At the PBEsol level, PdNiSi2 [Pmc21] (+3% biaxial strain in the (100) plane) shows a DOS within ~0.2 eV of EF of 0.299 states/eV per atom, an E(ε) − E(0) of 7.737 meV per atom and an average of the two in-plane principal stresses (tension taken as positive) of 2.579 GPa.
According to PBE+U, BiCa3NiO6 [C2/c] has a total magnetic moment per atom of 0.09 μ_B/atom.
According to PET-OMAD-S+D3(BJ) (machine-learned potential), CdSnS2 [R3m] has a Hill-averaged shear modulus GH of 11.34 GPa, a Young's modulus (Voigt–Reuss–Hill average) of 30.48 GPa, an elastic stiffness constant C11 of 50.01 GPa, an elastic stiffness constant C12 of 26.36 GPa, an elastic stiffness constant C13 of 23.75 GPa and an elastic stiffness constant C33 of 45.68 GPa.
At the HSE06@PBE level, rutile GeO2 [P42/mnm] (+0.75% biaxial strain in the (110) plane) shows a calculated Eg of 2.76 eV. When unstrained GeO2 (rutile, P42/mnm) is measured, the band gap is 4.68 eV (10 K, optical absorption).
At the r²SCAN+rVV10 level, D023 Al3Zr [I4/mmm] (at 5 GPa) shows a DOS within ~0.2 eV of EF of 0.247 states/eV per atom.
At the PBE level, O6Pb2TiZr [P4/mmm] shows an E_f of -2.32 eV atom⁻¹.
According to PET-OMAD-S (machine-learned potential), C5HfTa4 [C2/m] has a Hill-averaged shear modulus GH of 160.9 GPa, a Young's modulus (Voigt–Reuss–Hill average) of 407.5 GPa, a νH of 0.267, a longitudinal sound velocity vl (polycrystalline) of 5.940 km/s, a polycrystalline shear wave velocity of 3.351 km/s and a ΘD (elastic) of 496.7 K. Experimentally, C5HfTa4 (Fm-3m) has a Young's modulus of 459 GPa (ceramic, hot-pressed, 6.6% porosity).
At the PBEsol level, ordered Ge0.0625Si0.9375 [Amm2] shows an E_f of 0.01 eV atom⁻¹.
At the RPBE level, ordered Mg0.4Hg0.6Te [Imm2] shows an E_f of -0.56 eV atom⁻¹.
At the optB88-vdW level, AgF3K [I4/mcm] shows a DOS within ~0.2 eV of EF of 0.249 states/eV per atom.
According to SCAN, CuAu-ordered In0.5Ga0.5Sb (+1% uniaxial strain along [110]) has an average volume per atom of 31.7 Å³/atom.
At the non-SCC DFTB (tight binding) level, C [Fd-3m] (+0.75% biaxial strain in the (111) plane) shows an average volume per atom of 5.8 Å³/atom. As measured, unstrained C (Fd-3m) has a volume of 5.67 Å³/atom (293 K, diffraction).
At the MACE-MPA-0 (machine-learned potential) level, CdH2O4Ti [Pm] (remark: without LO-TO splitting) shows a highest phonon wavenumber at q = 0 (without LO–TO splitting) of 3236 cm^-1.
At the PET-OMAD-S (machine-learned potential) level, AlTe2Tl [I4/mcm] shows an elastic stiffness constant C44 of 16.23 GPa, a νH of 0.249, a longitudinal sound velocity vl (polycrystalline) of 2.644 km/s, a polycrystalline shear wave velocity of 1.528 km/s and a ΘD (elastic) of 162.9 K.
At the PET-OMAD-S (machine-learned potential) level, MoP4TaW2 [Cm] shows a Hill-averaged shear modulus GH of 116.8 GPa and a Young's modulus (Voigt–Reuss–Hill average) of 298.6 GPa.
At the PBE level, PbSe [P6_3/mmc] (remark: without LO-TO splitting) shows a highest phonon wavenumber at q = 0 (without LO–TO splitting) of 120 cm^-1.
At the PBEsol level, TiVCu3In3 [P4mm] shows an average volume per atom of 15.9 Å³/atom.
According to r2SCAN, I2KTl [P-3m1] has an E_f of -1.33 eV atom⁻¹.
At the PBE level, HfSiN2O [Cc] shows an E_f of -1.86 eV atom⁻¹.
According to GLLB-SC, Cu2InO4Sc [P-3m1] (+1% uniaxial strain along [1-100]) has a conduction-band effective mass of 0.51 m0.
According to LDA, a 2D sheet of HgSeSnTe (remark: doubtful) has an E_vac − E_CBM of 4.54 eV.
At the r2SCAN level, ordered ZnSe0.6Te0.4 [Imm2] (+2% uniaxial strain along [001], other dimensions held) shows a conduction-band effective mass of 0.11 m0.
According to GLLB-SC, ordered Sc0.5Ga0.5N [R-3m] has a calculated smallest direct gap of 3.952 eV.
At the PBEsol level, CdIn2 [I4/mmm] (on the lattice of Hg2Cd) shows a DOS within ~0.2 eV of EF of 0.442 states/eV per atom.